Crystal; Symmetry; Case; Functional; Remark; Result; experiment
TiNiGeSi; Pmn21; -; DFT-PBEsol; -; average volume per atom 13.5 Å³/atom; -
Rb2Se3; Cmc2_1; -; DFT-PBE; -; enthalpy of formation -0.81 eV/atom; -
ordered Ge0.375Si0.625; P3m1; neutral germanium-site vacancy (site 2 of 3), cell size N_atoms = 32; DFT-PBEsol; -; "mean outward relaxation of the nearest neighbours around the defect -0.254 Å; maximum change in position of a host atom 0.514 Å"; -
(100)-oriented dipotassium trisulfide surface; Cmc2_1; 11.0-Å-thick slab; DFT-PBE; -; calculated bandgap energy 1.35 eV; -
scandium orthoaluminate; R3c; -; HSEsol; -; calculated bandgap energy 6.57 eV; -
In2Ga2AlSb2As3; Cm; -; MACE-MPA-0 (machine-learned potential); -; bulk modulus B_0 51 GPa; -
ordered Sb2Se0.5S0.5Te2; Pm; nanosheet, 2 monolayers; PBE+D3(BJ); -; "average nearest-neighbor distance 2.841 Å; out-of-plane distance between the outermost atoms 17.51 Å; average spacing between adjacent layers 9.928 Å"; -
MoSeTe; P6_3mc; -; DFT (LDA); without LO-TO splitting; highest optical phonon frequency at Γ 325 cm⁻¹; -
(110)-oriented cubic cadmium(II) telluride surface; -; 9.4-Å-thick slab; DFT-HSE06; -; E_vac − E_CBM 3.67 eV; CdTe (zinc blende, F-43m): electron affinity = 4.28 eV (300 K)
Ba3Al2Si2; Immm; (010) surface, 7.5 Å film; DFT-r2SCAN; -; DOS within ~0.2 eV of E_F 0.679 states/eV per atom; -
ordered Ge0.1875Si0.8125; Cm; -; DFT-PBEsol; -; "lattice constant a 25.41 Å; lattice parameter b 3.882 Å; c 6.711 Å; ∠(a, c) of the conventional cell 95.00 degrees"; -
ordered GaSe0.5S0.5; -; neutral sulfur-site vacancy in a sheet, cell size N_atoms = 32; DFT-PBE; -; ionization potential (IP) 5.63 eV; -
ordered InP0.75As0.25; P1; substitutional lead on the indium site (site 1 of 4), 1 out of 16; r2SCAN+rVV10; doubtful: the moment doesn't fit the electron count, so bands are partly filled on this k-mesh; "net μ_spin per cell 0.828 μ_B; largest local magnetic moment (spin contribution) 0.099 μ_B"; -
BiNbK2O6; Fm-3m; substitutional molybdenum on the niobium site, 1 out of 4; WC; doubtful: it includes the strain energy of another functional's geometry; energy of substitution 1.57 eV; -
(10-10)-oriented Li2HCl surface; R-3m; 4.8-Å-thick slab; PBE+D3(BJ); -; ionization potential (IP) 5.41 eV; -
scandium(III) oxide; R-3c; -; rigid-ion Morse (force field); -; "elastic constant C44 111.8 GPa; polycrystalline Poisson's ratio ν (Hill average) 0.294; isotropic aggregate V_P 9.338 km/s; isotropic aggregate V_S 5.044 km/s; elastic Debye temperature θ_D 737.4 K"; Sc2O3 (Ia-3): Poisson's ratio = 0.288 (polycrystal, 99.8% dense, ultrasonic pulse-echo), longitudinal speed of sound = 8.8 km/s (at room temperature, by ultrasonic pulse-echo, on a polycrystal), transverse speed of sound = 4.8 km/s (at room temperature, by ultrasonic pulse-echo, on a polycrystal)